First-principles data

According to r²SCAN+rVV10, a random alloy of Pb0.491Ba0.509S in Fm-3m has an atomic volume of 29.6 Å³ per atom.
According to r²SCAN, Hf2CuSb3 in P-4m2 has an atomic volume of 21.7 Å³ per atom. Experimentally, Hf2CuSb3 (P-4m2) has a volume of 22.03 Å³/atom (diffraction).
According to r²SCAN, a configurationally random alloy of Fe0.5Rh0.5Ga3 in P42/mnm, No. 136 has an atomic volume of 16.5 Å³ per atom.
According to r²SCAN+U, Ba5Mo2O10 in Cc, No. 9 has an atomic volume of 16.8 Å³ per atom.
At the r²SCAN level, Mg15Cr in P-6m2 shows an atomic volume of 22.1 Å³ per atom.
According to r²SCAN+rVV10, Zn2TeSe in P-4m2 has an atomic volume of 25.2 Å³ per atom.
According to r²SCAN, δ-WN in P-6m2 has an atomic volume of 10.2 Å³ per atom. Experiment gives it a volume of 10.23 Å³/atom (diffraction).
At the r²SCAN level, rock-salt HoSe in Fm-3m shows an atomic volume of 23.2 Å³ per atom. In the lab, HoSe (Fm-3m) shows a volume of 22.91 Å³/atom (diffraction).
According to r²SCAN+rVV10, S4SiSn2 in P21/c, No. 14 has an atomic volume of 24.4 Å³ per atom.
According to r²SCAN, a configurationally random alloy of CuAl0.875Ga0.125S2 in I-42d, No. 122 has an atomic volume of 18.4 Å³ per atom.
At the r²SCAN level, a configurationally random alloy of CuGaSSe in I-42d, No. 122 shows an atomic volume of 20.1 Å³ per atom.
According to r²SCAN, magnetite (Fe3O4) in Fd-3m has an atomic volume of 10.4 Å³ per atom. In experiments on it, the volume is 10.56 Å³/atom (diffraction).